DFT results

| formula | symmetry | case | theory | remark | result | measured |
|---|---|---|---|---|---|---|
| Ti2AlSb3(112) slab | P-4m2 | - | r2SCAN | - | E_surf 0.98 J/m^2 | - |
| CaAl2As2 | R-3m | - | r2SCAN | - | formation energy from the elements -0.82 eV per atom | - |
| rhombohedral BiAlO3 | R3c | - | the study of doping limits (r²SCAN+rVV10, against HSE06's band edges) | - | depth of the n-type pinning level below the bottom of the conduction band 1.12 eV; p-type doping limit above the VBM 0.82 eV | - |
| C4O2S4 | P21/c | interstitial Li | the study of a defect in DD-RSH-CAM (with r²SCAN+rVV10's lattice and size correction) | - | EC − ED (DD-RSH-CAM) 1.56 eV; acceptor charge transition level (CTL) of the defect above EV in DD-RSH-CAM 3.29 eV; deepest defect level from the nearest band edge (DD-RSH-CAM) 1.56 eV | - |
| Ba3SbAs | P21/c | - | r²SCAN+rVV10 | - | formation energy from the elements -1.30 eV per atom | - |
| Li5Mg | Amm2 | - | r²SCAN+rVV10 | - | bulk modulus B 17 GPa | - |
| Bi6UO12 | R-3 | - | r2SCAN | - | ε_elec from r2SCAN 5.52 | - |
| Fe2AlSi | Pm-3m | - | r2SCAN | - | crystallographic density Dx 6.44 g/cm3; formation energy ΔEcp relative to the most competing phases 29 meV/atom; cohesion energy 4.65 eV per atom; density of states at the Fermi level 0.65 per eV per atom | - |
| GdFeNi4(10-10) slab | P-6m2 | - | r2SCAN | on the GdNi side of (10−10), N next to Gd, H to Gd and Ni | dissociation barrier of adsorbed NH3 (r2SCAN) 0.66 eV; EFS(NH3 dissociation, adjacent fragments, r²SCAN) -2.20 eV; energy of the NH3 dissociation transition state with the r2SCAN functional -0.172 eV | - |
| Ga18O19(AsO4)5(NO3) | P1 | - | HSEsol | - | net magnetization 0.00 μ_B/atom | - |
| Y2Ge2O7 | P2_1/c | - | r²SCAN+rVV10 | with most of the surface rearranged | elongation of the Wulff shape 1.08; equilibrium crystal shape (ECS) flatness 1.11; energy of formation of a 5 nm nanocrystal -2.702 eV per atom; Wadell sphericity of the Wulff polyhedron 0.93 | - |
| Ba5Sb2O2 | Cc | - | r2SCAN | - | volume 35.4 Å³ per atom | - |
| TlMo3Te3 | P6_3/m | - | r²SCAN+rVV10 | - | volume 25.8 Å³ per atom | volume = 25.20 Å³/atom (diffraction) |
| Pr4Sb3Se | P2/c | - | r2SCAN | 4f moments left out | net magnetization 0.00 μ_B/atom | - |
| BiTeSe4(011) slab | P2/m | - | r²SCAN+rVV10 | - | E_surf 0.26 J/m^2 | - |
| Sc5Ir19P12 | P-62m | - | r2SCAN | - | formation energy from the elements -0.82 eV per atom | - |